DFT results

When clausthalite (PbSe) (under uniaxial strain of +1.2% in the [001] direction) is calculated with DFT (PBEsol) (remark: doubtful: the gap is so narrow that the bands may be inverted), the effective mass of electrons is 0.10 mₑ. In the lab, unstrained PbSe (Fm-3m) shows an electron mass of 0.07 m_e (300 K).
When ordered Ga0.5Al0.5N [P3m1] (same cell size and shape as InAlN2) is calculated with HSE06@PBE, the calculated electronic band gap is 2.78 eV.
We ran PET-MAD-S 1.6 (machine-learned potential) on MgSiO3 [R-3c] and found that its bulk modulus B is 112 GPa. Experimentally, MgSiO3 (Ca-poor pyroxene) has a bulk modulus of 108 GPa (adiabatic).
We ran r2SCAN meta-GGA on rock salt LaP [Fm-3m] and found that its V/N is 28.0 Å³ per atom. Experiment gives it a volume of 27.18 Å³/atom (diffraction).
We ran DFT-LDA on ZrPd2Si2 [I4/mmm] (remark: without LO-TO splitting) and found that its highest-frequency Γ mode without LO–TO splitting is 540 cm^-1.
When B3As2Sb [I-4m2] is calculated with PET-OMAD-S (machine-learned potential), the G_H is 88.61 GPa, the E_VRH is 213.4 GPa, the elastic tensor component C11 is 250.5 GPa, the elastic tensor component C12 is 33.06 GPa, the elastic tensor component C13 is 73.75 GPa and the elastic tensor component C33 is 220.7 GPa.
We ran HSE06 hybrid DFT on AlB3N4 [P-43m] and found that its calculated smallest direct gap is 4.945 eV.
When In [I4/mmm] is calculated with DFT (PBE), the bulk resistivity × MFP, basal plane is 7.389 10⁻¹⁶ Ω m² and the (ρλ)_c is 7.888 10⁻¹⁶ Ω m².
When AgTi [I41/amd] is calculated with DFT (PBEsol), the ħω_p,c is 4.119 eV, the (ρλ)_avg over directions is 11.64 10⁻¹⁶ Ω m², the bulk resistivity × MFP, basal plane is 13.36 10⁻¹⁶ Ω m² and the (ρλ)_c is 9.257 10⁻¹⁶ Ω m².
We ran DFT (PBEsol) on NaH [Fm-3m] (at 3 GPa) and found that its V/N is 12.4 Å³ per atom. In experiments on NaH (Fm-3m) at ambient pressure, the volume is 14.53 Å³/atom (diffraction).
We ran Tersoff (force field) on alpha-BeO and found that its V/N is 7.4 Å³ per atom. Experiment gives it a volume of 6.90 Å³/atom (diffraction).
When Al3P2Sb [I-4m2] (+1.6% (001) biaxial strain, out-of-plane dimension fixed) is calculated with PBE+D3 (remark: doubtful), the orientationally averaged effective hole mass (harmonic average) is 0.267 mₑ.